At the HSE06 level, orthorhombic Pb₄SnSe₂Te₃ in Imm2 (+4.5% biaxial strain in (010), no Poisson relaxation) shows an average nearest-neighbor distance ⟨dNN⟩ of 3.066 Å, a shortest Sn nearest-neighbour distance of 3.083 Å and a longest center-to-vertex distance in the Sn coordination polyhedron of 3.388 Å. At the PBEsol+SOC level, trigonal Ir₂Ni in P-3m1 (+1.5% biaxial strain in (11-20), no Poisson relaxation) shows a density of states within about 0.2 eV of the Fermi energy of 1.408 states/eV per atom and an average band velocity magnitude at EF of 3.433 10⁵ m/s. At the PBEsol level, La5Ga3 in P63/mcm (remark: doubtful: it relaxed to a cell whose proportions differ from the given one's by over 8%) shows a density of states within about 0.4 eV of the Fermi energy of 1.325 states/eV per atom. According to LDA, MgCu2-type ScNi₂ (P = 5 GPa) has a mean atomic volume of 12.4 Å³/atom. Experiment gives ScNi2 (Fd-3m) at ambient pressure a volume of 13.84 Å³/atom (diffraction). At the r2SCAN level, K5AuO2Se in P4/mmm (remark: doubtful) shows a direction-averaged hole mass mh (harmonic mean) of 2.274 mₑ. According to PET-OMat-S+D3(BJ) (machine-learned potential), trigonal Mg₂In₂Se₃Te₂ in P-3m1 has a polycrystalline shear modulus in the Voigt-Reuss-Hill approximation of 18.25 GPa, an isotropic Young's modulus in the Voigt–Reuss–Hill (VRH) scheme of 46.86 GPa, an elastic constant C11 of 65.53 GPa, an elastic constant C12 of 31.43 GPa, an elastic constant C13 of 18.35 GPa and an elastic constant C33 of 60.20 GPa. According to HSE06, monoclinic Cd₂Hg₂Zn₄SeS₇ in Pm ([010]–[001] shear strain: +3%) has a theoretical energy gap of 1.73 eV. According to PBEsol, cubic HfPtNi₄ in F-43m has an a-axis lattice constant of 6.669 Å, a ρ_calc of 13.62 g/cm³ and an average nearest-neighbor distance ⟨dNN⟩ of 2.484 Å. According to r2SCAN, rhombohedral Mg₂Zn₃S₄Te in R3m has a direction-averaged hole mass mh (harmonic mean) of 0.422 mₑ and a median optical excitation energy of 6.447 eV. At the AM05 level, monoclinic AuNi₃Sn₃ in Cm shows a density of states within about 0.2 eV of the Fermi energy of 0.466 states/eV per atom. At the r2SCAN level, cubic SrMnAl₃ in Pm-3m shows a ρ_calc of 3.658 g/cm³, an average nearest-neighbor distance ⟨dNN⟩ of 2.525 Å, an a-axis lattice constant of 4.664 Å and an average distance from the Al site to its 2 nearest neighbors of 2.332 Å. According to r²SCAN+rVV10, SbOBr in P4/nmm has a theoretical smallest direct gap of 2.283 eV.